Experimentally, BiVO4 (monoclinic, C2/c) has a highest zone-centre phonon of 825 cm⁻¹ (powder, Raman spectroscopy). tetragonal scheelite BiVO4 (space group No. 88) was studied in DFT (PBEsol) (remark: without LO-TO splitting), where its highest zone-center phonon frequency equals 809 cm-1. K2BaSnI6 (space group R3) was studied in DFT (r2SCAN) (remark: without LO-TO splitting), where its highest zone-center phonon frequency equals 107 cm-1. Within DFT (PBEsol), ordered In0.2Ga0.8Sb0.4As0.6 (space group No. 160) (remark: without LO-TO splitting) is found to have a highest zone-center phonon frequency of 250 cm-1. RaCd2Sb2 (space group No. 164) was studied in hybrid DFT (HSE06) (remark: without LO-TO splitting), where its highest zone-center phonon frequency equals 132 cm-1. Within DFT (r2SCAN), La6As2SbBi3 (space group No. 12) (remark: without LO-TO splitting) is found to have a highest zone-center phonon frequency of 149 cm-1. Within DFT (PBEsol), ordered Cd0.6Hg0.4S0.2Se0.8 (space group No. 160) (remark: without LO-TO splitting) is found to have a highest zone-center phonon frequency of 269 cm-1. Within DFT (r2SCAN), Ag5Sn (space group R32) (+3.6% biaxial strain in the (10-10) plane) (remark: without LO-TO splitting) is found to have a highest zone-center phonon frequency of 134 cm-1. Within DFT (PBEsol), GdSnN (space group No. 129) (remark: without LO-TO splitting) is found to have a highest zone-center phonon frequency of 526 cm-1. La2TiInO6 (space group R-3) was studied in hybrid DFT (HSE06) (remark: without LO-TO splitting), where its highest zone-center phonon frequency equals 689 cm-1. Within DFT (PBEsol), Cu2CdSnS2Te2 (space group No. 42) (at 2 GPa) (remark: without LO-TO splitting) is found to have a highest zone-center phonon frequency of 301 cm-1. Within PET-OMat-S (machine-learned potential), Li3ScBi2 (space group No. 164) (remark: without LO-TO splitting) is found to have a highest zone-center phonon frequency of 368 cm-1. Within DFT (PBEsol), wolframite-type ScTaO4 (-2% uniaxial strain along [010]) (remark: without LO-TO splitting) is found to have a highest zone-center phonon frequency of 821 cm-1. In the lab, unstrained Bi2Te2Se (ordered tetradymite, quintuple layers Te-Bi-Se-Bi-Te, R-3m) shows a highest zone-centre phonon of 154.6 cm⁻¹ (single crystal, 10 K, Raman scattering). Within GFN1-xTB (tight binding), tetradymite-type Bi2Te2Se (space group No. 166) (+3.6% shear strain between [11-20] and [1-100]) (remark: without LO-TO splitting) is found to have a highest zone-center phonon frequency of 180 cm-1. Within PET-OMAD-S (machine-learned potential), ordered PbSn0.5Si0.5As2 (space group No. 82) (remark: without LO-TO splitting) is found to have a highest zone-center phonon frequency of 377 cm-1. Fr4ZnSb2 (space group No. 166) was studied in PET-MAD-S 1.6 (machine-learned potential) (remark: without LO-TO splitting), where its highest zone-center phonon frequency equals 299 cm-1. Within r2SCAN+rVV10, Sn4Se5Te3 (space group P3m1) (remark: without LO-TO splitting) is found to have a highest zone-center phonon frequency of 197 cm-1. Ta5Si (space group No. 166) was studied in HISS (remark: doubtful: the cells may differ in a second way, such as a distortion that only some of them made, so their differences needn't come from the stated change; without LO-TO splitting), where its highest zone-center phonon frequency equals 518 cm-1. B19 TiPt (space group Pmma) (+1.12% shear strain between [100] and [010]) was studied in hybrid DFT (HSE06) (remark: without LO-TO splitting), where its highest zone-center phonon frequency equals 261 cm-1. Ag2HgGeTe4 (space group No. 121) (+0.5% biaxial strain in the (100) plane) was studied in DFT (PBEsol) (remark: without LO-TO splitting), where its highest zone-center phonon frequency equals 214 cm-1. Within hybrid DFT (HSE06), PbTi2O5 (space group No. 5) (on the lattice of BaTi2O5) (remark: without LO-TO splitting) is found to have a highest zone-center phonon frequency of 829 cm-1. RuSi (space group Pnma) was studied in DFT (PBEsol) (remark: without LO-TO splitting), where its highest zone-center phonon frequency equals 434 cm-1. Within PET-MAD-S 1.6 (machine-learned potential), Cd2Ge2BiAs3 (space group No. 5) (remark: without LO-TO splitting) is found to have a highest zone-center phonon frequency of 250 cm-1. MgTi2C (space group R3m) was studied in hybrid DFT (HSE06) (remark: without LO-TO splitting), where its highest zone-center phonon frequency equals 653 cm-1. In experiments on unstrained TaAs (non-centrosymmetric body-centred tetragonal, I41md), the highest zone-centre phonon is 260.9 cm⁻¹ (single crystal, 300 K, polarized Raman scattering). Within MACE-MPA-0 (machine-learned potential), TaAs (space group No. 109) (+4.5% shear strain between [001] and [110]) (remark: without LO-TO splitting) is found to have a highest zone-center phonon frequency of 261 cm-1.